{"compound": "LBO (LiB3O5)", "space_group": "Pna21", "experimental value": "a = 8.511, b = 7.411, c = 5.173 Å (298 K, diffraction, on the paper's own axes)", "method": "rVV10", "lattice parameter a [Å]": 8.395, "b lattice parameter [Å]": 7.381, "unit cell dimension c [Å]": 5.241}
{"compound": "Gd3Ga5O12", "space_group": "Ia-3d", "experimental value": "a = 12.383 Å (garnet, single crystal, Czochralski-grown, slightly contaminated during growth)", "method": "r²SCANh", "lattice parameter a [Å]": 12.349}
{"compound": "BaGa4Se7 (BGSe)", "space_group": "Pc", "experimental value": "a = 7.625, b = 6.511, c = 14.702 Å (X-ray diffraction, on the paper's own axes)", "method": "vdW-DF2", "lattice parameter a [Å]": 7.973, "b lattice parameter [Å]": 6.829, "unit cell dimension c [Å]": 15.367, "beta [deg]": 121.07}
{"compound": "CaI2", "space_group": "P-3m1", "experimental value": "a = 4.502 Å (CdI2 type)", "method": "HSE06 hybrid DFT", "lattice parameter a [Å]": 4.535, "unit cell dimension c [Å]": 7.728}
{"compound": "HgCl", "space_group": "I4/mmm", "experimental value": "a = 4.478, c = 10.91 Å (diffraction)", "method": "HSE06 hybrid DFT", "lattice parameter a [Å]": 4.751, "unit cell dimension c [Å]": 11.066}
{"compound": "anti-CdI2-type ditantalum carbide", "experimental value": "a = 3.094, c = 4.918 Å", "method": "vdW-DF-cx", "lattice parameter a [Å]": 3.099, "unit cell dimension c [Å]": 4.927}
{"compound": "Ag3CuS2", "space_group": "I41/amd", "experimental value": "a = 8.633, c = 11.743 Å (jalpaite)", "method": "r²SCAN+D3", "lattice parameter a [Å]": 8.133, "unit cell dimension c [Å]": 12.705}
{"compound": "zircon lutetium vanadate", "experimental value": "a = 7.024, c = 6.232 Å (zircon type)", "method": "r²SCAN+D4", "lattice parameter a [Å]": 6.998, "unit cell dimension c [Å]": 6.206}